| Crystal | Symmetry | Case | Functional | Ionization potential [eV] | experiment |
|---|---|---|---|---|---|
| Zr$_4$S$_4$TeSe$_3$ | - | atomically thin sheet | PBE | 5.4 | - |
| monoclinic ZrO$_2$(010) surface | P2$_1$/c, monoclinic | 5.2 Å thick film | LDA | 4.1 | - |
| rhombohedral NbTaNa$_2$O$_6$(11-20) surface | R-3, rhombohedral | 8.2 Å thick film | PBE | 6.5 | - |
| rhombohedral AlGaLa$_2$O$_6$(11-20) surface | R-3, rhombohedral | 5.4 Å thick film | PBE+D3(BJ) | 5.9 | - |
| orthorhombic Cd$_2$SiO$_4$(010) surface | Pbam, orthorhombic | 4.9 Å thick film | PBE | 4.8 | - |
| rutile TiO2 | P42/mnm | (100) surface, 4.6 Å film | LDA | 8.3 | TiO2 (P42/mnm): ionisation energy 7.67 eV (single crystal, (110) face, UPS work function plus XPS valence-band edge) |
| antifluorite Li$_2$Te(111) surface | Fm-3m, cubic | 7.4 Å thick film | PBE+D3(BJ)+SOC | 4.3 | - |
| trigonal AlTlPAs(11-20) surface | P3m1, trigonal | 6.2 Å thick film | PBEsol | 5.3 | - |
| hexagonal-diamond Ge | P63/mmc | (11-20) surface, 10.0 Å film, hydrogen-capped | LDA | 4.5 | - |
| monoclinic Ge$_2$Sb$_2$Te$_5$(010) surface | Cm, monoclinic | 6.0 Å thick film | PBEsol | 4.4 | - |
| W2MoS6 | - | sheet | PBEsol | 5.8 | - |
| alpha-MoO$_3$ | - | atomically thin sheet, 2 ML | r2SCAN | 8.8 | MoO3 (Pnma): ionisation energy 9.5 eV |